Crystal; Space group; System; Functional; Remark; Result; lab value
monoclinic Ni3IrSi4; Cc; uniaxial ε_[001] = +1.6%, ε⊥ = 0; r2SCAN meta-GGA; -; computed energy band gap 0.00 eV; -
rhombohedral BiSbSe2Te; R3m; -; GW (G0W0@PBEsol); -; computed minimum direct band gap 0.574 eV; BiSbSe2Te (tetradymite solid solution, R-3m): band gap = 0.3 eV (77 K, scanning tunneling spectroscopy)
tetragonal Sr2Na5As3; I4/mmm; -; rSCAN; -; mh* (harmonic average over directions) 0.796 m_0; -
TiNbO4; Pmma; -0.75% uniaxial strain along [010]; MACE-MPA-0 (machine-learned potential); -; volume 18.5 Å3/atom; -
alpha-Si3N4; P31c; [11-20] axis strained uniaxially by -0.8%; PET-OMat-S (machine-learned potential); -; "strain energy 0.681 meV per atom; σ_uniaxial (tensile > 0) -2.620 GPa"; -
rhombohedral Pb3Sn2Ge5; R3m; -; PET-OMAD-S (machine-learned potential); -; lowest Γ-point phonon frequency excluding acoustic modes (imaginary reported as negative) 15.97 cm-1; -
Pb2ZrTiO6; I4mm; -; HSE06 hybrid DFT; -; computed energy band gap 3.41 eV; -
Re3As2S3; P-62m; on the lattice of Re3P2S3; GGA-PBE; -; computed energy band gap 0.00 eV; -
tetragonal NbTiSr2O6; P4/mmm; -3% biaxial strain parallel to (001), zero out-of-plane strain; r2SCAN+rVV10; doubtful: the k-mesh, or the interpolation on it, may be too coarse; average DOS within approximately ±0.2 eV of the Fermi level 0.185 states/eV per atom; -
tetragonal Ga2Ir2Ce; I4/mmm; -; GGA-PBEsol; -; "unit cell dimension a 4.202 Å; unit-cell parameter c 10.03 Å; density ρ 12.46 g/cm³; mean distance to the closest neighbouring atom 2.610 Å"; -
rhombohedral FeLaO3; -; -4.5% biaxial strain parallel to (0001), zero out-of-plane strain; GGA-PBE; doubtful; "largest single-site spin moment (m_max) 2.313 Bohr magnetons; strain energy 104.5 meV per atom"; unstrained FeLaO3 (Pnma): ordered moment = 4.6 μB (for Fe)
trigonal In2BN3; P3m1; -; PW91; -; computed energy band gap 0.27 eV; -
tetragonal Al2RhIr; P4/mmm; -; r2SCAN meta-GGA; -; "average DOS within approximately ±0.2 eV of the Fermi level 0.254 states/eV per atom; mean Fermi velocity ⟨vF⟩ 4.641 10⁵ m/s"; -
Ga4Al3As6P; I-4m2; -; MACE-MPA-0 (machine-learned potential); -; compression modulus 74 GPa; -
Ba2TiSnO6; P4/mmm; +1% biaxial strain in the (001) plane; GGA-PBEsol; -; volume 13.6 Å3/atom; -
Cr2AlC MAX phase; P63/mmc; -; MS2; -; volume 10.8 Å3/atom; -
tetragonal GdOBr; P4/nmm; (001) biaxial strain, ε = -3%; PBE+D3(BJ); -; lowest Γ-point phonon frequency excluding acoustic modes (imaginary reported as negative) 83.20 cm-1; -
trigonal ScGe2SbTe5; P3m1; +3% biaxial strain parallel to (0001), zero out-of-plane strain; rev-vdW-DF2; -; "mean distance to the closest neighbouring atom 2.977 Å; shortest center-to-vertex distance in the Te coordination polyhedron 2.914 Å; longest center-to-vertex distance in the Te coordination polyhedron 3.292 Å"; -
cubic ordered Sn0.125Si0.375Ge0.5; P-43m; (111) biaxial strain, ε = -2.25%; CHGNet 0.3.0 (machine-learned potential); -; "strain energy 3.576 meV per atom; average in-plane normal stress (+ tensile, − compressive) -1.165 GPa"; -
SbAl3P3As; Pmm2; -; GGA-PBE; -; "density ρ 3.217 g/cm³; mean distance to the closest neighbouring atom 2.450 Å; unit cell dimension a 4.003 Å; unit-cell parameter b 4.010 Å; unit-cell parameter c 11.91 Å; ⟨d⟩ from the Sb site to its 4 NNs 2.737 Å"; -
tetragonal Ag6AuPd; P4/mmm; (001) biaxial strain, ε = -1.6%; DFT-LDA; -; average DOS within approximately ±0.2 eV of the Fermi level 0.220 states/eV per atom; -
orthorhombic HgPb2S3; Immm; -; GGA-PBE; -; "density ρ 7.792 g/cm³; mean distance to the closest neighbouring atom 2.839 Å; unit cell dimension a 4.115 Å; unit-cell parameter b 5.988 Å; unit-cell parameter c 12.30 Å; ⟨d⟩ from the S site to its 6 NNs 2.937 Å"; -
tetragonal Hg3PtSe3Te; P4/mmm; -; GGA-PBE; doubtful; average DOS within approximately ±0.2 eV of the Fermi level 0.457 states/eV per atom; -
cubic Au3Cu; Pm-3m; -; GGA-PBEsol; doubtful; average DOS within approximately ±0.2 eV of the Fermi level 0.243 states/eV per atom; -
tetragonal ordered Ba0.5Sr0.5TiO3; P4/mmm; [110] axis strained uniaxially by -1%; GGA-PBE; doubtful; mh* (harmonic average over directions) 1.179 m_0; -
cubic K2SnCl6; Fm-3m; -; PET-OMat-S (machine-learned potential); -; volume 30.0 Å3/atom; volume = 27.45 Å³/atom (diffraction)
trigonal Cu5AuCl6; P3m1; -; DFT-LDA; -; conduction-band effective mass 0.26 m_0; -
monoclinic MoTiN2; C2/m; -; r2SCAN meta-GGA; -; volume 9.8 Å3/atom; -
monoclinic ordered Sn0.5Ge0.5Se0.125Te0.875; Cm; -; r2SCAN meta-GGA; -; "unit cell dimension a 30.08 Å; unit-cell parameter b 4.308 Å; unit-cell parameter c 7.505 Å; density ρ 5.955 g/cm³; mean distance to the closest neighbouring atom 2.835 Å; conventional unit-cell parameter β 94.76 degrees"; -
tetragonal TiCa2SbO6; P4/mmm; -; SevenNet-0 (machine-learned potential); -; enthalpy of formation -2.47 eV atom⁻¹; -
tetragonal Zn3SSe2; I-4m2; [001] axis strained uniaxially by -3%; Stillinger-Weber (force field); -; "strain energy 4.223 meV per atom; σ_uniaxial (tensile > 0) -2.028 GPa"; -
monoclinic In2Sc2YN5; Cm; -; SevenNet-0 (machine-learned potential); -; compression modulus 161 GPa; -